Simulation summary

BaLaSiO3N (space group P212121)
functional: HSE06
calculated least direct gap: 4.30 eV

Li2VS2 (space group P-3m1, #164), element: V
functional: r²SCAN+U+V (U and V by linear response)
largest moment of an atom by r2SCAN+U+V: 2.57 μB

Cs2RbCuWSeS4 (space group P21/m)
functional: r²SCAN+rVV10
density: 4.03 g/cm³
energy above competing phases: 36 meV/atom
cohesive energy: 4.05 eV/atom

LiLaCo26Ni14Al4B12 (space group R3m, #160)
functional: r²SCAN
net moment: 0.68 μB/atom

NaSr3SiS3 (space group Pban, #50), gap: HSE06, wavelength: 589, thickness: 500
functional: r²SCAN
calculated Kane energy of the transition across the least direct gap: 0.69 eV

AgCu2O4 (space group P2_1/c, #14)
functional: r²SCAN
density: 6.20 g/cm³
energy above competing phases: 40 meV/atom
cohesive energy: 3.62 eV/atom
states at Fermi level: 0.31 per eV per atom

AcSCl (space group Pnma, #62)
functional: r²SCAN+rVV10
density: 6.05 g/cm³
energy above competing phases: -1 meV/atom
cohesive energy: 5.48 eV/atom

Cs2InBr5 (space group P4/mmm, #123)
functional: r²SCAN+rVV10
energy of formation: -1.57 eV/atom

NiCu2Al3 (space group R-3m, #166), H_i defect
functional: r²SCAN
binding energy of one added H atom: -0.45 eV
volume that one added H atom takes up: 1.8 Å³
change of the cell's net moment with one H atom added: 0.00 μB

tristrontium silicate (space group P4/ncc, #130)
functional: r²SCAN
volume: 14.5 Å³/atom
lab value: volume = 14.45 Å³/atom (diffraction)

Ca4Pd4GeSb (space group C2/m, #12)
functional: r²SCAN
shear modulus: 31 GPa
Young's modulus: 81 GPa

TiAg3 (space group I4/mmm, #139), non-spin-polarized
functional: r²SCAN
density: 9.11 g/cm³
cohesive energy: 3.19 eV/atom
states at Fermi level: 0.911 per eV per atom

Tm3Rh2Ge2 (space group Pbcm, #57), (111) surface
functional: r²SCAN
surface energy: 1.40 J/m2

Ba2BiScO6 (space group Fm-3m, #225)
functional: HSE06
calculated band gap: 3.52 eV

MgCo4ZnB4 (space group P2/c, #13), (010) surface, slab: large
functional: RPBE
adsorption energy of C by RPBE: 2.73 eV
adsorption energy of O by RPBE: -0.67 eV
adsorption energy of C less that of O by RPBE: 3.40 eV

Pt4Sn5 (space group P6_3/mmc, #194)
functional: r²SCAN
net moment: 0.00 μB/atom

paratellurite (tellurium dioxide)
functional: HSE06
calculated band gap: 4.18 eV
lab value: band gap = 3.58 eV (powder, 295 K, diffuse reflectance)

Mg15GaTe16 (space group C2/m, #12)
functional: r²SCAN
energy of formation: -0.98 eV/atom

ordered Mg0.75Zn0.25O (space group P4/mmm, #123)
functional: HSE06
calculated band gap: 4.52 eV

CaHf31C16N16 (space group Cm, #8)
functional: r²SCAN
energy of formation: -1.54 eV/atom

Ba2CaPd3O6 (space group Fmmm, #69)
functional: r²SCAN+rVV10
volume: 15.5 Å³/atom
lab value: volume = 15.55 Å³/atom (diffraction)

Se2S (space group C2, #5)
functional: r²SCAN
density: 3.67 g/cm³
energy above competing phases: 36 meV/atom
cohesive energy: 2.63 eV/atom

Sc5Hf6N12 (space group C2/m, #12)
functional: r²SCAN
net moment: 0.00 μB/atom

Cs2TiCl4 (space group C2/c, #15)
functional: r²SCAN+U
net moment: 0.00 μB/atom